CdHgTe2 in P3m1, at 4 GPa by r2SCAN meta-GGA => theoretical band gap Eg 0.6 eV
orthorhombic As1 Nb1 P1 Ta1 in Imm2, No. 44, ε_[100] = -1%, uniaxial by GGA-PBE => d_max from Ta to its first coordination shell 2.631 angstrom, average Poisson strain 0.319 %
trigonal S2 Se2 Ta1 W1 in P3m1, No. 156, ε_[1-100] = -1.2%, uniaxial by PBE+D3(BJ) => lattice parameter a 3.259 angstrom, unit-cell parameter c 24.81 angstrom, calculated density 8.474 g/cc, mean nearest-neighbour (NN) spacing 2.481 angstrom, d_min(W–first shell) 2.415 angstrom, d_max from W to its first coordination shell 2.547 angstrom
pyrochlore yttrium digermanate, ε_[111] = -1.2%, uniaxial by r2SCAN meta-GGA (remark: doubtful) => direction-averaged hole mass mh (harmonic mean) 1.569 mₑ
Mn2ZrTiO6 in R3 by GGA-PBE (remark: not the ground state) => calculated density 4.894 g/cc, mean nearest-neighbour (NN) spacing 2.004 angstrom, lattice parameter a 5.316 angstrom, unit-cell parameter c 14.35 angstrom, average distance from the Mn site to its 6 nearest neighbors 2.209 angstrom
cadmium(II) chloride (CdCl₂), two-dimensional structure by r2SCAN meta-GGA => electron affinity 3.7 eV
tetragonal Mn3 Zn1 in I4/mmm, No. 139 by revPBE => DOS within ~0.2 eV of EF 0.948 states/eV per atom, average electron speed at the Fermi level 2.986 10⁵ m/s, spin polarisation near the Fermi level -51.58 %, maximum local spin moment 3.288 μB
zinc blende boron monophosphide, (001) biaxial strain, ε = +3% by GW (G0W0 from PBE) => theoretical minimum direct band gap 3.852 eV; vs experiment: BP (F-43m): smallest direct gap = 4.25 eV (film, photo- and electroreflectance)